{"compound": "HfTi2N3", "space_group": "Immm", "system": "(010) surface, 4.4 Å film", "method": "GGA-PBE", "computed E_gap [eV]": 0.00}
{"compound": "C", "space_group": "Fd-3m", "system": "(110) surface, 8.8 Å film, hydrogen-capped", "method": "vdW-DF-cx", "remark": "doubtful", "computed E_gap [eV]": 3.13, "experiment": "bulk C (diamond, Fd-3m): band gap = 5.5 eV"}
{"compound": "zincblende InAs", "space_group": "#216", "method": "HSE06 hybrid DFT", "computed E_gap [eV]": 0.46, "experiment": "band gap = 0.42 eV (zinc blende)"}
{"compound": "GeBiSbTe4", "space_group": "#160", "system": "freestanding sheet, 1-layer", "method": "LDA (VWN)", "computed E_gap [eV]": 0.34, "experiment": "bulk GeBiSbTe4 (trigonal, R-3m): band gap = 0.2 eV"}